Computed values

## CdMg4O5 in Immm
PBEsol results
theoretical band gap: 2.27 eV

## AlCu2InO4 in P-3m1, -1.5% biaxial strain in the (10-10) plane
HSE06 results
theoretical band gap: 2.28 eV

## CdIn2S4 in C2
HSE06@PBE results
theoretical band gap: 2.45 eV
experiment: CdIn2S4 (Fd-3m): band gap = 2.21 eV (300 K, indirect, reflectivity)

## LaYAl2O6 in R32, -0.5% uniaxial strain along [0001]
RPBE results
theoretical band gap: 4.58 eV

## Si4Ta2TiZr in Pmm2, +1.5% uniaxial strain along [010]
revPBE results
theoretical band gap: 0.00 eV

## Al4AsPS3 in P-6m2
PBE results
theoretical band gap: 0.00 eV

## InN4Sc2Y in I-4m2
HSE06 results
theoretical band gap: 1.83 eV

## Hf3N8Si3 in R3
PBE results
theoretical band gap: 2.76 eV

## GaInN2 in P3m1
HSE06 results
theoretical band gap: 1.27 eV
experiment: In0.5Ga0.5N (alloy, wurtzite, P63mc): band gap = 1.75 eV (film, 295 K, optical absorption)

## MoSSe3W in P3m1
optB88-vdW results
theoretical band gap: 0.73 eV

## Pb2FeTaO6 (lead ferrotantalate) in Fm-3m, +3% uniaxial strain along [111]
PBEsol results
remark: not the ground state; doubtful: the gap is so narrow that the bands may be crossed or inverted
theoretical band gap: 0.07 eV

## GeO8SiSn2 in Pmmm, +3% shear strain between [010] and [100]
PBEsol results
theoretical band gap: 1.12 eV